LiCuVO4 (Imma): calculated and measured properties

Net moment
- calculated, GGA-PBE: 0.143 μB/atom
- calculated, HSE06: 0.143 μB/atom
- calculated, PBE+U: 0.143 μB/atom
- calculated, r²SCAN+U: 0 μB/atom
- calculated, GGA-PBEsol: 0.143 μB/atom
- calculated, r²SCAN: 0 μB/atom
- calculated, r²SCAN0: 0.143 μB/atom
- measured: 0.1643 μB (saturation moment per atom, single crystal, in a saturating field, along c, 1.3 K, pulsed-field magnetisation)

Volume
- calculated, GGA-PBEsol: 10.06 Å³/atom
- calculated, LDA: 9.59 Å³/atom
- calculated, HSEsol: 9.89 Å³/atom
- calculated, r²SCAN+U: 10.13 Å³/atom
- calculated, B3LYP: 10.78 Å³/atom
- calculated, PBE+D3: 10.21 Å³/atom
- calculated, PBE0: 10.25 Å³/atom
- calculated, r²SCAN: 10.13 Å³/atom
- calculated, HSE06: 10.28 Å³/atom
- calculated, r²SCAN0: 9.96 Å³/atom
- calculated, GGA-PBE: 10.73 Å³/atom
- calculated, r²SCAN+D4: 10.02 Å³/atom
- calculated, PBE+U: 10.75 Å³/atom
- calculated, revPBE+D3: 10.17 Å³/atom
- measured: 10.26 Å³/atom (diffraction)
- measured: 10.29 Å³/atom (diffraction)

Curie-Weiss temperature
- calculated, r²SCAN+U: 10 K
- measured: -30 K (orthorhombically distorted spinel, fit above 100 K)
- measured: -15 K (orthorhombically distorted inverse spinel)

Static dielectric constant
- calculated, HSE06: 14.5
- calculated, r²SCAN+rVV10, with HSE06's ε∞: 11.2
- calculated, PBE0: 14.1
- calculated, PBE+D3: 14.6
- calculated, r²SCAN, with HSE06's ε∞: 11.8
- calculated, GGA-PBEsol: 15.2
- calculated, revPBE+D3: 14.1
- calculated, r²SCAN+U, with HSE06's ε∞: 12
- calculated, HSE06+D3: 11.7
- calculated, r²SCAN+D3, with HSE06's ε∞: 11.1
- calculated, GGA-PBE: 17.9
- calculated, HSEsol: 12.3
- calculated, r²SCAN+D4, with HSE06's ε∞: 11.4
- calculated, r²SCAN and HSE06: 11.8
- measured: 7.4 (single crystal, along a, 2 K, linear background of quasi-static polarisation loops)

Band gap
- calculated, LDA: 0.26 eV
- calculated, PBE+D3: 0.53 eV
- calculated, r²SCANh: 2.52 eV
- calculated, HSE06+D3: 3.29 eV
- calculated, GGA-PBE: 0.25 eV
- calculated, HSEsol: 3.27 eV
- calculated, B3LYP: 3.60 eV
- calculated, GGA-PBEsol: 0.49 eV
- calculated, r²SCAN0: 4.48 eV
- calculated, r²SCAN+U: 1.13 eV
- calculated, HSE06: 3.32 eV
- calculated, PBE0: 4.26 eV
- calculated, r²SCAN+rVV10: 0.99 eV
- calculated, r²SCAN: 1.08 eV
- measured: 2.15 eV (optical gap, single crystal, along b, ellipsometry on cooling)